Simulation summary

According to r2SCAN meta-GGA, monoclinic ZrMo2O8 (No. 15) (-2% axial strain in the [100] direction) has a volume of 13.1 Å3/atom. Experiment gives unstrained ZrMo2O8 (C2/c) a volume of 13.00 Å³/atom (diffraction).

According to MACE-MPA-0+D3(BJ) (machine-learned potential), rhombohedral GdOF has a volume of 13.9 Å3/atom.

According to DFT-LDA, NiIn2 (No. 225) has a volume of 18.4 Å3/atom.

At the r2SCAN meta-GGA level, Ti2Sn (P63/mmc) shows a volume of 18.1 Å3/atom. In the lab, Ti2Sn (P63/mmc) shows a volume of 17.81 Å³/atom (diffraction).

According to optPBE-vdW, Sc2RuSn (No. 123) has a volume of 20.2 Å3/atom.

According to r2SCAN meta-GGA, Ag3AuS2 (No. 166) has a volume of 25.4 Å3/atom. When Ag3AuS2 (P4132) is measured, the volume is 19.13 Å³/atom (diffraction).

At the r2SCAN meta-GGA level, AgInSn (R-3m) shows a volume of 24.6 Å3/atom.

At the DFT (PBEsol) level, wurtzite ZnO (P63mc) (+0.5% uniaxial strain along [1-100]) shows a volume of 11.8 Å3/atom. In experiments on unstrained ZnO (P63mc), the volume is 11.90 Å³/atom (293 K, diffraction).